First-principles data

[EAM (force field)] CoAgAl2 (space group Fm-3m, no. 225), at 5 gigapascals: volume = 15 Å³ per atom
[r2SCAN] Sr2RuFeO6 (space group C2/m), -1% uniaxial strain along [100]: volume = 12 Å³ per atom
[r2SCAN] Zr4NbCN4 (space group R3m, no. 160), (0001) in-plane biaxial strain of +3.6%: volume = 13 Å³ per atom
[PET-MAD-S 1.6 (machine-learned potential)] C2Si3 (space group Imma, no. 74): volume = 12 Å³ per atom
[PET-OMat-S (machine-learned potential)] Sr3Mg4La (space group P4/mmm, no. 123): volume = 35 Å³ per atom
[r2SCAN] La6Bi3PSe2 (space group C2/m, no. 12): volume = 32 Å³ per atom
[AM05] BaBi2PdO5 (space group P4/mbm, no. 127): volume = 15 Å³ per atom
[PBEsol] VCoGe2 (space group P4/nmm), -0.5% biaxial strain in the (001) plane: volume = 13 Å³ per atom
[LDA] V7Ru (space group Im-3m, no. 229): volume = 13 Å³ per atom
[PBEsol] BaLaTe2F (space group P4/nmm, no. 129): volume = 32 Å³ per atom
[PET-OMAD-S+D3(BJ) (machine-learned potential)] n-butane (C4H10): volume = 7 Å³ per atom
[r2SCAN-L] LaYO3 (space group Imma, no. 74): volume = 15 Å³ per atom
[PBEsol] PbB2Se4 (space group I422, no. 97): volume = 21 Å³ per atom
[r2SCAN+D3(BJ)] TaS2 (space group R-3m, no. 166): volume = 20 Å³ per atom; vs experiment: TaS2 (Fmm2): volume = 35.06 Å³/atom (diffraction)
[PET-OMat-S+D3(BJ) (machine-learned potential)] PbZn6S7 (space group R3m, no. 160): volume = 21 Å³ per atom
[PBEsol] PbSnZn2Te4 (space group P3m1, no. 156): volume = 35 Å³ per atom
[r2SCAN] Zr3AlP (space group Cmcm, no. 63): volume = 21 Å³ per atom
[PBEsol] ZrRuCoAl (space group F-43m, no. 216): volume = 14 Å³ per atom
[r2SCAN] Sr3Si2SnGe (space group Imm2, no. 44): volume = 28 Å³ per atom
[MACE-MPA-0 (machine-learned potential)] TaNb3Co8Al4 (space group Pm-3m, no. 221): volume = 13 Å³ per atom
[HSE06+D3(BJ)] C2H4N4 (space group P21/c, no. 14), at 1.5 gigapascals: volume = 10 Å³ per atom; vs experiment: C2H4N4 (P21/c) at ambient pressure: volume = 10.23 Å³/atom (200 K, diffraction)
[HSE06] Pd7Tl (space group Fm-3m, no. 225): volume = 16 Å³ per atom
[r2SCAN] BaSn2O5 (space group C2/m, no. 12): volume = 15 Å³ per atom
[r2SCAN] MgAg4P2 (space group P42/mnm, no. 136): volume = 19 Å³ per atom
[PBE0] Pb4ZnSe3Te2 (space group R-3m, no. 166): volume = 29 Å³ per atom
[MACE-MPA-0 (machine-learned potential)] TaCu2 (space group Fd-3m, no. 227), (110) in-plane biaxial strain of -0.8%: volume = 14 Å³ per atom
[r2SCAN] BaBiF6 (space group R-3m, no. 166), at 8 gigapascals: volume = 15 Å³ per atom
[LDA+U] Sr2UP2O10 (space group C2/m): volume = 13 Å³ per atom
[r2SCAN] Al2TeO6 (space group P-31m), +1.5% biaxial strain in the (11-20) plane: volume = 9 Å³ per atom
[PET-MAD-S 1.6 (machine-learned potential)] Zn3Ga2Se6 (space group R3), +2% biaxial strain in the (10-10) plane: volume = 25 Å³ per atom
[PBEsol] AsAl3N2P2 (space group P3m1, no. 156): volume = 16 Å³ per atom
[PBEsol] Mg4Pd2GaAl (space group P-6m2, no. 187): volume = 18 Å³ per atom